Calculated properties

crystal; space group; functional; cell volume per atom [Å³ per atom]; experiment
CaTi₃Bi₄; Fmmm; DFT-r2SCAN; 24; -
OsAl; Pm-3m; DFT-r2SCAN; 13; -
ReO₂F; Imma; vdW-DF-cx; 14; -
Li8O3; I4/mmm; DFT-r2SCAN; 10; -
TiPtAl; P6₃/mmc; DFT-r2SCAN; 15; -
AgTiOF3; Pc; optB86b-vdW; 13; -
LiBeBO3; P-1; DFT-r2SCAN; 8; volume 8.54 Å³/atom (293 K, diffraction)
Ca₂CdAs₂; Cmc2₁; r2SCAN+rVV10; 25; volume 25.44 Å³/atom (296 K, diffraction)
sodium bromate; P2₁3; DFT-r2SCAN; 15; volume 15.09 Å³/atom (diffraction)
Sc₄Pt₃; P4/mmm; DFT-PBEsol; 19; -
PNCl2; P3121; r2SCAN+D4; 23; PNCl2 (Pnma): volume 23.65 Å³/atom (diffraction)
Ge₂TeI₂; R-3m; r2SCAN+rVV10; 32; -
LiBiTe₂; P-3m1; rev-vdW-DF2; 29; -
NbPdGe; Pnma; DFT-r2SCAN; 16; -
Na₄BaP₂; R-3m; r2SCAN+rVV10; 25; -
LiTiAl₂; I4/mmm; DFT-r2SCAN; 16; -
Sr₂HgWO₆; Fm-3m; DFT-HSE06; 14; -
Ni2NbAl; Fm-3m; DFT-r2SCAN; 13; -
LaCd2SbO6; R3; PBE0; 14; -
BaGeTeO₆; P312; DFT-r2SCAN; 15; -
Cs₂CdTiSe₄; C2/c; DFT-r2SCAN; 35; -
NaBa₂H₂I₃; Imm2; DFT-r2SCAN; 34; -
Li2TaSbO6; P2/c; DFT-r2SCAN; 11; -
LaSbPo; P21/m; r2SCAN+rVV10; 32; -